| formula | space group | case | functional | work function Φ [eV] | measured |
|---|---|---|---|---|---|
| TiMoSe4 | Pmma | sheet, 1 layer | PBE+D3(BJ) | 5.55 | - |
| TiPdSi2 | P21/m | (010) surface, 7.0 Å film | r²SCAN | 4.56 | - |
| Hf$_2$CO(10$\bar{1}$0) slab | #166 | 4.7 Å film | PBE | 3.82 | - |
| WTiSi$_2$(010) slab | #187 | 4.5 Å film | PBE | 3.79 | - |
| TiW$_2$(0001) slab | #164 | 8.2 Å film | PBEsol | 4.12 | - |
| marcasite-type chromium diantimonide(010) slab | - | 10.1 Å film | PBEsol | 4.61 | - |
| Lu$_2$Pd$_2$In(100) slab | #127 | 7.5 Å film | PBEsol | 3.46 | - |
| simple cubic germanium(001) slab | #221 | 13.5 Å film | RPBE | 4.10 | Ge (Fd-3m): work function = 4.77 eV ((001) face) |
| gold | - | slab model of the (110) surface, about 9 Å thick, with Cu for the outermost Au | PBE | 4.47 | - |
| Ti2SiGe | C2/m | (010) surface, 5.5 Å film | PBE | 4.04 | - |
| AuGa2 | - | (111) film, about 7 Å thick, with Al for the outermost Ga | r²SCAN | 4.30 | - |
| TaWMo$_2$(010) slab | #35 | 9.1 Å film | PBE | 4.64 | - |